formula, symmetry, case, theory, remark, result, lab value
Co2IrPd2Si5, P4mm, -, PBE, -, density of electronic states g(E) within roughly 0.2 eV on either side of the Fermi level 0.577 states/eV per atom, -
L12 Ni3Ge, Pm-3m, -, PBE+D2, doubtful, density of electronic states g(E) within roughly 0.2 eV on either side of the Fermi level 0.471 states/eV per atom, -
LiFe2ZnAs2, P4mm, -, SCAN, -, density of electronic states g(E) within roughly 0.2 eV on either side of the Fermi level 0.464 states/eV per atom, -
Au, Fm-3m, -, PBE, -, density of electronic states g(E) within roughly 0.2 eV on either side of the Fermi level 0.291 states/eV per atom; avg. Fermi velocity v_F 13.29 10⁵ m/s; G_H 18.62 GPa; Hill Young's modulus E_H 53.49 GPa; elastic stiffness coefficient c11 154.9 GPa; elastic stiffness coefficient c12 133.0 GPa, "shear modulus = 27 GPa, Young's modulus = 80 GPa (fcc, 298 K), C11 = 192.3 GPa (fcc, 298 K), C12 = 157 GPa (fcc)"
InNaSe, P4/mmm, -, PBEsol, -, density of electronic states g(E) within roughly 0.2 eV on either side of the Fermi level 0.338 states/eV per atom; avg. Fermi velocity v_F 6.430 10⁵ m/s, -
B1 hafnium monocarbide, -, +3.38% shear strain between [001] and [110], vdW-DF2, -, density of electronic states g(E) within roughly 0.2 eV on either side of the Fermi level 0.144 states/eV per atom; elastic strain energy 7.748 meV/atom; τ 5.515 GPa, -
MoCo9, P-6m2, -, PBEsol, -, density of electronic states g(E) within roughly 0.2 eV on either side of the Fermi level 0.937 states/eV per atom; spin polarization around the Fermi energy -42.00 %; largest atomic spin magnetic moment 1.658 μ_B, -
europium digermanide, P6/mmm, +3% biaxial strain in the (0001) plane, PBE, doubtful, density of electronic states g(E) within roughly 0.2 eV on either side of the Fermi level 0.392 states/eV per atom; spin polarization around the Fermi energy 16.28 %, -
TiTa, Cmmm, on the lattice of TiW, PBEsol+SOC, -, density of electronic states g(E) within roughly 0.2 eV on either side of the Fermi level 1.441 states/eV per atom; avg. Fermi velocity v_F 4.039 10⁵ m/s, -
vanadium disilicide, Cmcm, on the lattice of TiSi2, WC, -, density of electronic states g(E) within roughly 0.2 eV on either side of the Fermi level 0.618 states/eV per atom, -
ZrCu2Hg, Fm-3m, -, PBEsol, -, density of electronic states g(E) within roughly 0.2 eV on either side of the Fermi level 0.323 states/eV per atom; avg. Fermi velocity v_F 5.862 10⁵ m/s, -
HfTiGeSi3, C2, -2.4% biaxial strain in the (010) plane, LDA, -, density of electronic states g(E) within roughly 0.2 eV on either side of the Fermi level 0.335 states/eV per atom, -
Li3Cu2Zn3, P4mm, -, LDA, -, density of electronic states g(E) within roughly 0.2 eV on either side of the Fermi level 0.305 states/eV per atom, -
chromium diselenide, P-3m1, -, rev-vdW-DF2, -, density of electronic states g(E) within roughly 0.2 eV on either side of the Fermi level 0.577 states/eV per atom; avg. Fermi velocity v_F 3.705 10⁵ m/s; spin polarization around the Fermi energy 70.64 %; largest atomic spin magnetic moment 2.478 μ_B, -
Sn2GeSi7, R3m, -, WC, -, density of electronic states g(E) within roughly 0.2 eV on either side of the Fermi level 0.086 states/eV per atom, -
TiZr2NbN4, Cmmm, -, PBEsol, -, density of electronic states g(E) within roughly 0.2 eV on either side of the Fermi level 0.410 states/eV per atom, -